Formula & Symmetry & System & experiment & Method & Remark & Magnetic moment [μ_B/atom] \\
\hline
Cu5 Mn1 Sb1 & P4/mmm & - & - & WC & - & 0.57 \\
S1 Sn1 U1 & P4/nmm & - & - & rVV10 & - & 0.81 \\
Co3 Ni1 Si4 Ta2 & P$\bar{4}$m2 & - & - & PBEsol+SOC & - & 0.06 \\
FeF$_{3}$ (ferric fluoride) & Pm$\bar{3}$m & spins up-up-down-down & - & DFT-LDA & - & 0.00 \\
B2 MnPd & Pm$\bar{3}$m & -2% biaxial strain in the (111) plane & - & r2SCAN meta-GGA & not the ground state & 2.28 \\
MnGe & P213 & +3% uniaxial strain along [001], other dimensions held & unstrained MnGe (cubic B20 (FeSi type), P213): saturation moment per atom 1 μB (ceramic, high-field magnetisation) & DFT-LDA & - & 1.01 \\
Fe1 Ni4 Zn3 & P4/mmm & - & - & PBEsol+SOC & - & 0.41 \\
Ni7 O12 Sc1 & Im$\bar{3}$ & - & - & DFT (PBEsol) & - & 0.00 \\